First-principles data

Crystal	Space group	Case	Functional	Remark	Result	experimental value
Pb4BiSbBr2	P2/m	-	r²SCAN	-	atomic volume 34.4 Å³ per atom	-
Fe5Ge2	C2/m	spins ferromagnetic	RPA@PBEsol	doubtful: it includes the strain energy of another functional's geometry	E_form -0.08 eV per atom	-
Be₂Pb₂SSe₃	P3m1	-	MACE-MPA-0 (machine-learned potential)	-	atomic volume 25.5 Å³ per atom	-
Ta₂Ir	I4/mmm	+2% uniaxial strain along [001], other dimensions held	HSE06	-	calculated band-gap energy 0.00 eV	-
SbGaCl₆	C2	-	DD-r²SCANH	-	calculated minimum direct band gap 5.107 eV; median energy of optical transitions 8.858 eV	-
TiNbV₂N₄	P4/mmm	-	PET-OMat-S (machine-learned potential)	-	E_form -1.16 eV per atom	-
MgNiGa	I4mm	-	PBEsol	without LO-TO splitting	highest optical phonon frequency at Γ 304 cm-1	-
Pb2FeBiO6	Fm-3m	-	LAK	-	magnetic moment per atom 0.50 μB per atom	-
CaInBr₆	Fm-3m	-	HSE06	doubtful: it includes the strain energy of another functional's geometry	E_form -1.07 eV per atom	-
Mn₃Pb	P6₃/mmc	at 2 GPa	HSE06	-	calculated band-gap energy 0.00 eV	-
CaCoNiSi2	I-4	-	r²SCAN	-	atomic volume 15.0 Å³ per atom	-
LiCo₃C	Pm-3m	-	PBEsol	-	lowest q = 0 optical phonon frequency ν_opt (minus sign if imaginary) 128.3 cm-1	-
La₄Al₃In	C2/m	-	r²SCAN+SOC	-	atomic volume 27.4 Å³ per atom	-
TiSn₃Se₈	-	2D slab, +1.5% uniaxial strain in its plane, at right angles to a shortest lattice vector	MS0	-	E_vac − E_CBM 5.76 eV	-
W₃Au	Pm-3n	-	rev-vdW-DF2	doubtful	near-Fermi-level density of states (DOS, window half-width ≈ 0.2 eV) 0.641 states/eV per atom	-
RbIBr₂	R-3m	-	GLLB-SC	-	average electron effective mass 1.05 m0	-
CsBe₄As₃	P4/mmm	-	r²SCAN+SOC	doubtful: it includes the strain energy of another functional's geometry	E_form -0.35 eV per atom	-
V2RuNi2Si4	P3m1	-	SCAN+rVV10	-	calculated band-gap energy 0.00 eV	-
C12H9NOS2	P21/c	at 2 GPa	r²SCAN+D3(BJ)	-	lowest q = 0 optical phonon frequency ν_opt (minus sign if imaginary) 17.95 cm-1	-
AgZnGaS₃	Cm	+1% biaxial strain in the (001) plane	mBJ	doubtful	hole effective mass (harmonic mean over directions) 1.557 m0	-
rhombohedral Gd₆UO₁₂	-	-	HSE06	-	magnetic moment per atom 2.21 μB per atom	-
GeBi2Sb2S7	P-3m1	-	rVV10	-	average electron effective mass 0.22 m0	-
Ti₄TaCrC₄	P3m1	-	GAM	doubtful: it includes the strain energy of another functional's geometry	E_form -0.04 eV per atom	-
Cs₂NaInF₆ double perovskite	-	-	LDA	-	atomic volume 16.1 Å³ per atom	volume 17.65 Å³/atom (diffraction)